| Crystal | Space group | Case | Method | Result | experiment |
|---|---|---|---|---|---|
| NiLa2Si3 | P-6m2 | - | LDA | a-axis length 4.025 Å; c 8.510 Å; density ρ 5.852 g/cm3; mean nearest-neighbour (NN) spacing 2.584 Å; shortest interatomic distance 2.324 Å | - |
| shandite Pb2Ni3S2 | - | substitutional antimony impurity at the lead site (Sb_Pb) (site 2 of 2), -1.5% biaxial strain in the (0001) plane, 1/8 doping | PBEsol | a-axis length 5.467 Å; c 13.56 Å; doped-site bond distance d_avg, averaged over the 6 nearest neighbours 2.625 Å; volume change per atom -1.014 % | - |
| Ge3Si3N8 | R3 | substitutional selenium impurity at the nitrogen site (Se_N) (next to 3 Ge), 1-in-16 replacement | PBEsol | a-axis length 9.550 Å; c 5.866 Å; doped-site bond distance d_avg, averaged over the 3 nearest neighbours 2.304 Å; volume change per atom 5.813 % | - |
| B11 AgZr | P4/nmm | substitutional gold impurity at the silver site (Au_Ag), 1-in-16 replacement | r2SCAN | a-axis length 3.487 Å; c 6.575 Å; doped-site bond distance d_avg, averaged over the 14 nearest neighbours 3.128 Å; volume change per atom -0.067 % | - |
| GaInSb2 | P3m1 | substitutional sulfur impurity at the antimony site (S_Sb) (next to 3 Ga and 1 In), 1-in-18 replacement | r2SCAN | a-axis length 4.473 Å; c 7.337 Å; doped-site bond distance d_avg, averaged over the 4 nearest neighbours 2.615 Å; volume change per atom -0.941 % | - |
| TaAgS3 | Cmcm | substitutional phosphorus impurity at the sulfur site (P_S) (4-fold site), doped with 8.33% phosphorus | PBE | a-axis length 3.366 Å; lattice constant b 14.40 Å; c 7.749 Å; doped-site bond distance d_avg, averaged over the 4 nearest neighbours 2.494 Å; volume change per atom -0.568 % | - |
| Co3La2 | Cmce | - | PBEsol | a-axis length 4.710 Å; lattice constant b 10.12 Å; c 7.588 Å | a = 4.853, b = 10.35, c = 7.801 Å (on the paper's own axes) |
| TaK2SbO6 | P4/mmm | - | r2SCAN | a-axis length 3.981 Å; c 7.928 Å | - |
| ZnCd2MgS4 | P3m1 | substitutional copper impurity at the zinc site (Cu_Zn), 1-in-4 replacement | PBEsol | a-axis length 3.986 Å; c 13.16 Å; doped-site bond distance d_avg, averaged over the 4 nearest neighbours 2.332 Å; volume change per atom -0.867 % | - |
| ScAg | - | (110) film, about 10 Å thick | PBEsol | a-axis length 3.381 Å; lattice constant b 4.782 Å; mean nearest-neighbour (NN) spacing 2.829 Å; thickness between the outermost atoms 7.257 Å | - |
| NbLi3S2Te2 | Cmm2 | - | PBEsol | a-axis length 8.216 Å; lattice constant b 8.498 Å; c 5.895 Å | - |
| TaLi2PO6 | R3 | substitutional tungsten impurity at the phosphorus site (W_P), 1-in-4 replacement | PBEsol | a-axis length 4.967 Å; c 12.99 Å; doped-site bond distance d_avg, averaged over the 6 nearest neighbours 1.912 Å; volume change per atom 4.224 % | - |
| ThIr2Si2 | P4/nmm | - | r2SCAN | a-axis length 4.177 Å; c 9.931 Å | - |
| FePCl | Pmn21 | substitutional sulfur impurity at the chlorine site (S_Cl), doped with 25% sulfur | PBE | a-axis length 3.266 Å; lattice constant b 4.903 Å; c 5.513 Å; doped-site bond distance d_avg, averaged over the 3 nearest neighbours 2.308 Å; volume change per atom -5.020 % | - |
| GeSi5 | Cmc21 | substitutional phosphorus impurity at the germanium site (P_Ge), doped with 25% phosphorus | r2SCAN | a-axis length 3.912 Å; lattice constant b 10.66 Å; c 12.54 Å; doped-site bond distance d_avg, averaged over the 4 nearest neighbours 2.333 Å; volume change per atom -1.100 % | - |
| Al10CoMo | R-3 | substitutional gallium impurity at the cobalt site (Ga_Co), 1-in-4 replacement | LDA | a-axis length 4.868 Å; c 25.92 Å; doped-site bond distance d_avg, averaged over the 12 nearest neighbours 2.794 Å; volume change per atom 1.727 % | - |
| Cd6S5Se | P3m1 | - | PBE | a-axis length 4.230 Å; c 20.68 Å | - |
| ditantalum silicide | I4/mcm | - | PBEsol | a-axis length 6.139 Å; c 5.037 Å; density ρ 13.65 g/cm3; mean nearest-neighbour (NN) spacing 2.586 Å; shortest interatomic distance 2.518 Å | a = 6.145, c = 5.029 Å (tetragonal), density = 13.54 g/cm³ (X-ray) |
| InGaAlP3 | P3m1 | - | PBEsol | a-axis length 3.952 Å; c 9.722 Å; density ρ 3.844 g/cm3; mean nearest-neighbour (NN) spacing 2.386 Å; shortest interatomic distance 2.352 Å | - |
| TaTiGe2Si2 | F222 | - | r2SCAN | a-axis length 4.900 Å; lattice constant b 8.505 Å; c 8.680 Å; density ρ 7.899 g/cm3; mean nearest-neighbour (NN) spacing 2.573 Å; mean Ta–neighbor distance (10 nearest neighbors) 2.749 Å | - |
| hexagonal PbPt | - | - | PBEsol | a-axis length 4.289 Å; c 5.472 Å; density ρ 15.32 g/cm3; mean nearest-neighbour (NN) spacing 2.783 Å; shortest interatomic distance 2.736 Å | a = 4.258, c = 5.467 Å (anti-NiAs type, 298 K) |
| WC-type zirconium monosulfide | - | - | PBE | a-axis length 3.453 Å; c 3.465 Å; density ρ 5.721 g/cm3; mean nearest-neighbour (NN) spacing 2.641 Å; mean Zr–neighbor distance (6 nearest neighbors) 2.641 Å | a = 3.446, c = 3.445 Å (powder) |
| Mn2LaSi2 | I4/mmm | - | PBE | a-axis length 4.009 Å; c 10.65 Å; density ρ 5.918 g/cm3; mean nearest-neighbour (NN) spacing 2.537 Å; shortest interatomic distance 2.384 Å | a = 4.116, c = 10.615 Å (295 K, powder X-ray diffraction) |
| KYS2 | R-3m | As substituting for S, 12.5% As | r2SCAN | a-axis length 4.049 Å; c 22.33 Å; doped-site bond distance d_avg, averaged over the 3 nearest neighbours 2.900 Å; volume change per atom 2.078 % | - |